- TlScS2 in P6_3/mmc: r²SCAN+rVV10 heat of formation -1.61 eV per atom
- Cu2Mn3S4 in Cc: r2SCAN heat of formation -0.81 eV per atom
- Na5Sr6Mg7 in P-3m1: PBEsol, quasi-harmonic to first order mean linear thermal expansivity at 300 K calculated with the PBEsol functional 29.6 ppm/K, average Grüneisen parameter at 300 K (PBEsol) 1.26, αV BT (300 K, PBEsol) 1.51 MPa/K
- Rb5AlO4 in Pca2_1: r2SCAN lattice contribution to the thermal conductivity along a at 300 K (Boltzmann transport, r2SCAN functional) 0.56 W/m·K, lattice thermal conductivity along the b axis at 300 K (BTE, r2SCAN) 0.37 W/m·K, c-axis lattice thermal conductivity at 300 K from the Boltzmann transport equation with r2SCAN 0.70 W/m·K, thermal-conductivity-weighted median phonon mean free path at 300 K from r2SCAN BTE calculations 10.8 nm, average lattice thermal conductivity κL at 300 K without isotope scattering (Boltzmann transport equation, r2SCAN) 0.55 W/m·K, four-phonon scattering rate of heat-carrying phonons normalized to their total rate at 300 K (Boltzmann equation, r2SCAN functional) 10.8 %
- Li5Mn4Ga5CrTe15 in Cm: r2SCAN (remark: the magnetic order is undecided) largest site-resolved magnetic moment 4.34 Bohr magnetons, μ0M 0.05 T, energy of the lowest non-ferromagnetic order relative to the ferromagnetic state -39 meV per magnetic atom
- Bi2SeS2 in R-3m, temperature: 300: r²SCAN+rVV10 c-axis lattice thermal conductivity at 300 K from the Boltzmann transport equation with r2SCAN 0.86 W/m·K; vs measured: Bi2SeS2 (Pnma): thermal conductivity 0.87 W/(m K) (polycrystal, 99% dense, 295 K, less the electrons' part, laser flash)
- molybdenum tetrafluoride in I4/mmm: r²SCAN+U+rVV10 magnetic moment per atom 0.00 μ_B/atom
- (3-1-21) TlNbI3Br3 surface in R3: r²SCAN+rVV10 surface energy per unit area 0.17 J/m²
- Ag(C3H4N2)2(BF4) in P-1: r²SCAN+D4 magnetic moment per atom 0.00 μ_B/atom
- LiMnFeSiN4 in I-4, double counting: fixed, bands: r2scan, kelvin: 600: r²SCAN+DMFT at 600 K with a fixed double counting, paramagnetic, with an assumed rate for phonons ρ(T = 600 K) calculated within DMFT 230 micro-ohm cm
- LaAcBeS4 in Imma: r2SCAN magnetic moment per atom 0.00 μ_B/atom
- Hg2Zn in I4/mmm: r2SCAN volume per atom 21.6 Å3/atom
- LiMoO2 in I41/amd: r²SCAN+U wavenumber of the softest optical mode at Γ across the two spin configurations 188 cm⁻¹, zone-center phonon frequency shift due to spin-phonon coupling 40 cm⁻¹
- corundum-type Co4Nb2O9: r²SCAN+U calculated electronic band gap 2.58 eV
- CdBi2O in Pmna, wavelength: 1550, thickness: 10: r2SCAN volume-normalized absorption cross-section of a small spherical particle in water, averaged over λ = 400–700 nm 12.9 μm² per μm³, volume-normalized absorption cross-section of a small spherical particle in water, averaged over λ = 700–1350 nm 2.2 μm² per μm³, avg. imaginary dielectric constant from band-to-band transitions (800–2500 nm) 68.2
- Ni2Al5Te2 in P-3m1: r²SCAN+rVV10 heat of formation -0.45 eV per atom
- Al4SiO8 in C2/m: r2SCAN bulk modulus B0 204 GPa; vs measured: Al4SiO8 (mullite, Pbam): bulk modulus 166.5 GPa (single crystal, 298 K, derived from single-crystal elastic constants, resonant ultrasound spectroscopy)
- IrPt2 in P63/mmc: r2SCAN heat of formation 0.09 eV per atom
- Zr2RhPtCuSn2 in R3m: HSE06 calculated electronic band gap 0.40 eV
- AlNbO3 in Pca2_1: r2SCAN magnetic moment per atom 0.00 μ_B/atom
- PaNbO5 in C2/m: r2SCAN volume per atom 16.2 Å3/atom
- Sr4Ta3VO12 in Im-3m, (310) surface: r2SCAN surface energy per unit area 1.30 J/m²
- NiSeS in Imma: r²SCAN+rVV10, Reuss's bound at 300 K r2SCAN Reuss-averaged bulk modulus at 300 K 57.5 GPa
- TlEr2W2O8(AsO4) in C2/c: PBE0 mass per unit volume 5.59 g/cm3, decomposition energy ΔEd (compound minus competing phases) 8 meV per atom
- HfTaN2 in P4/mmm: r2SCAN bulk modulus B0 315 GPa
- CdTe2 in Pa-3: r2SCAN magnetic moment per atom 0.00 μ_B/atom
- matlockite-type calcium fluorobromide, gap: HSE06, wavelength: 589, thickness: 500: r²SCAN with independent particles and HSE06's gap, at 589 nm real part of the refractive index at 589 nm (provided the direct gap exceeds the photon energy) 1.79, optical birefringence at λ = 589 nm (provided ħω is below the direct bandgap) 0.065
- ErCuO2 in P63/mmc: HSE06 heat of formation -2.56 eV per atom
- Ba2MoO4 in Immm: r²SCAN+U volume per atom 15.8 Å3/atom
- Al2SiCN2 in Cmc2_1, temperature: 300, grain: 20: HSE06 phonon thermal conductivity along c at 300 K from Boltzmann transport calculations with the HSE06 hybrid functional 214.95 W/m·K
- (110) CuZn2AlSe4 surface in I-42m: r2SCAN surface energy per unit area 0.47 J/m²
- (11-24) LuTaB4 surface in P6/mmm: r2SCAN surface energy per unit area 2.83 J/m²